How well do first-principles methods describe CuAlO2 (R-3m)?

Lattice constant c. Calculations give 16.27 Å with r2SCAN and 16.21 Å with PBEsol. Measurements give 16.929 Å (powder X-ray diffraction), 16.94 Å (3-layer polytype, powder) and 16.939 Å (delafossite).

Volume. Calculations give 9.217 Å³/atom with PBEsol, 9.597 Å³/atom with PBE, 9.493 Å³/atom with LAK, 9.227 Å³/atom with r2SCAN, 9.21 Å³/atom with PET-OMAD-S (machine-learned potential), 9.143 Å³/atom with r2SCAN+D4, 9.322 Å³/atom with SevenNet-0 (machine-learned potential), 9.806 Å³/atom with GAM, 9.468 Å³/atom with CHGNet 0.3.0 (machine-learned potential), 9.725 Å³/atom with MACE-MPA-0 (machine-learned potential), 9.204 Å³/atom with WC, 9.268 Å³/atom with AM05 and 9.775 Å³/atom with SevenNet-l3i5 (machine-learned potential). Experiment gives 10.04 Å³/atom (diffraction).

Density. Calculations give 5.518 g/cm³ with PBEsol and 5.51 g/cm³ with r2SCAN. In the lab it is 5.104 g/cm³ (rhombohedral, X-ray) and 5.06 g/cm³ (delafossite).

Highest zone-center phonon (calculated without LO-TO splitting). Calculations give 607.8 cm⁻¹ with PBEsol, 633.6 cm⁻¹ with SevenNet-0 (machine-learned potential) and 588 cm⁻¹ with MACE-MPA-0 (machine-learned potential). Measurements give 767.2 cm⁻¹ (rhombohedral delafossite, Raman spectroscopy).

Lattice constant a. Calculations give 2.807 Å with PBEsol and 2.803 Å with r2SCAN. Measurements give 2.863 Å (diffraction), 2.86 Å (delafossite, X-ray diffraction), 2.858 Å (delafossite) and 2.852 Å (delafossite, powder X-ray diffraction).